First-principles data

vdW-DF-cx predicts that YTe3 (Cmcm) has an atomic volume of 29 Å³ per atom.

r2SCANh gives chalcopyrite lithium indium telluride (I-42d) a ΔEf of -0.8 eV/atom.

MS2 gives spinel cadmium chromium selenide (Fd-3m) a m_spin(Cr) of 2.79 Bohr magnetons.

HSE06+D3 gives delta′-LiAl3 a ΔEf of -0.1 eV/atom.

revPBE predicts that CeNiC2 (Amm2) has a ΔEf of -0.2 eV/atom.

MS2 gives C14 TiCr2 (P6_3/mmc) a m_spin(Ti) of 0.00 Bohr magnetons and a m_spin(Cr) of 0.00 Bohr magnetons.

MS2 gives anatase titanium dioxide a ΔEf of -3.2 eV/atom. In experiments on it, the formation enthalpy is -939.7 kJ/mol (anatase, 298 K).

LDA gives C15 ScCo2 a unit-cell parameter a of 6.666 Å. In experiments on it, a = 6.921 Å (C15 Cu2Mg type).

G0W0 from PBE gives Ba2InSbSe5 (Cmc2_1) (geometry optimized at the r²SCAN+rVV10 level) a calculated VBM–CBM gap of 1.6 eV. As measured, it has a band gap of 1.92 eV (powder).

vdW-DF3-opt2 gives aragonite-type lead carbonate a ΔEf of -1.5 eV/atom. As measured, PbCO3 (Pnma) has a formation enthalpy of -699.1 kJ/mol, or -1.449 eV/atom (orthorhombic, 298 K).

r2SCANh gives D022 TaPd3 a unit-cell parameter a of 3.887 Å and a c-axis lattice parameter of 7.980 Å. When it is measured, a = 3.88, c = 7.978 Å (D022).

r2SCANh gives neodymium tetraboride (P4/mbm) an atomic volume of 11 Å³ per atom. In experiments on it, the volume is 10.56 Å³/atom (diffraction).

r²SCAN predicts that HoPt2 (Fd-3m) has an atomic volume of 18 Å³ per atom. Experiment gives it a volume of 18.19 Å³/atom (diffraction).

PBE0 predicts that lithium iodide (Fm-3m) has an ion-clamped dielectric constant of 3.85. When it is measured, the electronic permittivity is 3.8.

r²SCAN gives cobalt ferrite (Imma) a m_spin(Co) of 2.51 Bohr magnetons and a m_spin(Fe) of 3.81 Bohr magnetons.

HSE06 gives elpasolite cesium sodium bismuth chloride (geometry optimized at the r²SCAN+rVV10 level) a calculated VBM–CBM gap of 4.7 eV. Experiment gives Cs2NaBiCl6 (Fm-3m) an optical gap of 3.42 eV (UV-vis absorption).

vdW-DF2 predicts that B1 magnesium sulfide has an atomic volume of 19 Å³ per atom. Experimentally, it has a volume of 17.61 Å³/atom (diffraction).

SCAN, Reuss's bound, as under hydrostatic pressure predicts that diopside (calcium magnesium metasilicate) (C2/c) has a B0 of 113 GPa. As measured, it has a bulk modulus of 109 GPa (diopside, isothermal, P-V-T X-ray diffraction).

BEEF-vdW gives lithium metaborate (P2_1/c) a ΔEf of -2.4 eV/atom. As measured, it has a formation enthalpy of -1032.2 kJ/mol, or -2.6745 eV/atom (298.15 K).

HSE06 predicts that HoIr (Pm-3m) (remark: 4f moments left out) has a m_spin(Ir) of 0.29 Bohr magnetons.

rVV10 gives 1T-ZrSe2 (P-3m1) an atomic volume of 26 Å³ per atom.

HSE06+D3 predicts that hexagonal gallium nitride has a NAC-corrected ω_max at Γ of 772 cm⁻¹. When it is measured, the zone-centre LO phonon is 743 cm⁻¹ (wurtzite, E1).

r2SCAN+D4 gives beryllium aluminum silicate (P6/mcc) a calculated VBM–CBM gap of 6.2 eV. As measured, it has a band gap of 8.9 eV (single crystal, 300 K, estimate from VUV reflection and luminescence excitation spectra).

revPBE gives CeCo3B2 (P6/mmm) a unit-cell parameter a of 5.061 Å and a c-axis lattice parameter of 3.035 Å. Measurements on CeCo3B2 (P6/mmm) find a = 5.058 Å (298 K).

HSE06+D3 gives thorium oxysulfide (P4/nmm) a calculated smallest direct band-gap energy Eg,dir of 1.88 eV. In experiments on it, the band gap is 2.22 eV (single crystal, single-crystal optical absorption).

PBE0 gives Na3Li(SO4)2·6H2O (R3c) a C33 of 53.7 GPa, a C44 of 13.8 GPa and a C66 of 16.0 GPa.

r2SCAN0 predicts that tetragonal scheelite bismuth vanadate (geometry: r2SCAN) has a calculated smallest direct band-gap energy Eg,dir of 4.31 eV.

BLYP predicts that Cs3Bi2I6Cl3 (P-3m1) (remark: it relaxed far from the starting structure) has an atomic volume of 63 Å³ per atom.

r²SCAN gives B1 calcium telluride a unit-cell parameter a of 6.385 Å. When CaTe (Fm-3m) is measured, a = 6.35 Å (NaCl type, 298 K).

HSE06 predicts that KBaB5O9 (P2_1/c) has an atomic volume of 13 Å³ per atom. Measurements on KBaB5O9 (P21/c) find a volume of 12.29 Å³/atom (296 K, diffraction).

B3LYP gives rhombohedral bismuth selenide (remark: it relaxed far from the starting structure) a unit-cell parameter a of 4.238 Å and a c-axis lattice parameter of 43.194 Å. As measured, it has a = 4.136, c = 28.615 Å (rhombohedral tetradymite-type, hexagonal setting).

optB88-vdW predicts that CeSn3 (Pm-3m) has a m_spin(Ce) of 0.83 Bohr magnetons.